First-principles data

triclinic intermetallic Fe4Pt4Ni3Pd in #1 by EAM (force field) => bulk modulus K 191 GPa
tetragonal cerium nickel gallium arsenide CeNi2GaAs in #107, V_Ce^{×}, 25-atom supercell by PBEsol => average displacement of first-nearest-neighbor atoms away from the defect site 0.010 Å, maximum host-atom displacement 0.216 Å
tetragonal intermetallic Pt6GaBi in #123, Zn_Ga, 1/4 substitution by PBE => ΔE_sub 0.1 eV
trigonal barium cadmium antimonide BaCd2Sb2 in #164 by PBE => a-axis lattice constant 4.872 Å, c lattice constant 8.156 Å, density ρ 6.000 g cm⁻³, mean nearest-neighbour distance 3.057 Å, separation of the closest pair of atoms 2.936 Å [experiment: a = 4.77, c = 8.08 Å (single crystal, single-crystal X-ray diffraction)]
orthorhombic silver tin antimonide Ag12Sn3Sb in #25, Mg_Ag (site 3 of 8), 8.33% Mg substitution by PBEsol => density of states N(E) averaged over approximately EF ± 0.4 eV 0.256 states/eV per atom
tetragonal bismuth tantalate in #141, (110) surface, t_film = 8.0 Å by PBE => mean nearest-neighbour distance 1.949 Å, distance between the top and bottom atomic planes of the slab 7.322 Å, separation of the closest pair of atoms 1.863 Å
hexagonal CrMoCN in #187, (11-20) surface, t_film = 5.5 Å by r2SCAN (remark: doubtful) => density of states N(E) averaged over approximately EF ± 0.2 eV 0.818 states/eV per atom
monoclinic ordered LiGa0.5Al0.25In0.25O2 in #5 by PBE => direction-averaged hole mass mh (harmonic mean) 1.794 mₑ, energy of mixing ΔE_mix (reference states: Li2GaAlO4 and Li2GaInO4, both in space group C2221) 8.391 meV atom⁻¹
InTe in P63/mmc, Cd substituting for In, under -1.2% of biaxial strain in the (0001) plane, 1 in 16 by vdW-DF-cx (remark: doubtful: it includes the strain energy of another functional's geometry) => ΔE_sub 0.4 eV
NaCl-type tin monoselenide, (001) surface, t_film = 15.0 Å by HSE06 => ionisation energy 4.1 eV [experiment: SnSe (orthorhombic (GeS-type, Pnma)): ionisation energy 4.92 eV ((100) face, XPS secondary cut-off)]
Sb4Se3Te3 in P2/m by PBE+D3 (remark: doubtful: it includes the strain energy of another functional's geometry) => formation enthalpy -0.4 eV per atom
In3Ga2P4As in R3m, (11-20) surface, 4.1 Å film by PET-OMAD-S (machine-learned potential) => E_surf 0.6 J/m2
chalcopyrite cadmium tin arsenide, (110) surface, t_film = 6.5 Å by PBEsol => E_vac − E_CBM 4.7 eV [experiment: CdSnAs2 (I-42d): electron affinity 4.9 eV]
orthorhombic ordered NiGe0.5Si0.5 in #25, (110) surface, t_film = 11.4 Å by PW91 => density of states N(E) averaged over approximately EF ± 0.2 eV 0.256 states/eV per atom
tetragonal intermetallic AgCuIn4 in #97, (100) surface, t_film = 13.5 Å by PBE+D3(BJ) (remark: doubtful: it includes the strain energy of another functional's geometry) => E_surf 0.9 J/m2
PbSn4Se5 in I4/mmm, (110) surface, 9.0 Å film by rVV10 => ionisation energy 4.2 eV
orthorhombic intermetallic CaBi2 in #63, (001) surface, t_film = 6.8 Å by PBEsol+D3(BJ) (remark: doubtful) => density of states N(E) averaged over approximately EF ± 0.2 eV 0.978 states/eV per atom
trigonal Ge6SiC in #156, (11-20) surface, t_film = 5.8 Å by PBE => work function φ 4.7 eV
cubic manganese cobalt germanide MnCo2Ge in #225 by PBE => a-axis lattice constant 5.731 Å [experiment: a = 5.743 Å (Heusler)]
tetragonal ordered PbSe0.5Te0.5 in #99, (110) surface, t_film = 9.5 Å by PBEsol => E_vac − E_CBM 4.1 eV
orthorhombic iron nickel boride FeNiB2 in #38, (010) surface, t_film = 7.1 Å by PBEsol => E_surf 3.3 J/m2
aluminum arsenide, (110) surface, t_film = 18.2 Å by PBEsol => calculated lowest direct band-gap energy E_dir 1.448 eV [experiment: bulk AlAs (zincblende, F-43m): smallest direct gap 3.14 eV (300 K, transmission)]
Na2NiO2 in C2/m, Ga substituting for Ni, 1 in 7 by r2SCAN => calculated widest band gap in the vicinity of the Fermi level 0.673 eV, calculated E_gap (HOMO-LUMO) 0.198 eV
tetragonal intermetallic ZrMo2 in #141, Sc_Zr, doped with 12.5% scandium and biaxially strained by -0.8% in the (001) plane by PBEsol => density of states N(E) averaged over approximately EF ± 0.4 eV 0.658 states/eV per atom
tetragonal tin copper oxide SnCuO2 in #99, two-dimensional (2D) nanosheet, 1 ML by r2SCAN (remark: doubtful) => work function φ 5.3 eV
Cd2MoWO8 in P2 by PBE => calculated widest band gap in the vicinity of the Fermi level 2.483 eV, calculated E_gap (HOMO-LUMO) 2.483 eV
δ3-molybdenum mononitride by PBEsol => a-axis lattice constant 5.680 Å, c lattice constant 5.614 Å [experiment: a = 5.725, c = 5.608 Å (hexagonal, superstructure cell with doubled axes)]
rhombohedral bismuth, (10-11) surface, t_film = 7.4 Å by PBE => density of states N(E) averaged over approximately EF ± 0.2 eV 0.198 states/eV per atom
orthorhombic ordered Sn0.5Ge0.25Si0.25O2 in #35, V_O^{×} (site 2 of 4), 24 atoms per supercell, pure elements as reference by SevenNet-l3i5 (machine-learned potential) => formation enthalpy 3.8 eV
rhombohedral iron palladium in #166 by PBE => a-axis lattice constant 2.722 Å, c lattice constant 13.04 Å
rock-salt ZnO in Fm-3m, (110) surface, 4.6 Å film by rigid-ion Morse (force field) => E_surf 2.0 J/m2
wurtzite magnesium sulphide, Mg_i^{×}, 36-atom supercell at +1.6% (0001) epitaxial strain by PBEsol => calculated widest band gap in the vicinity of the Fermi level 2.598 eV, calculated E_gap (HOMO-LUMO) 0.000 eV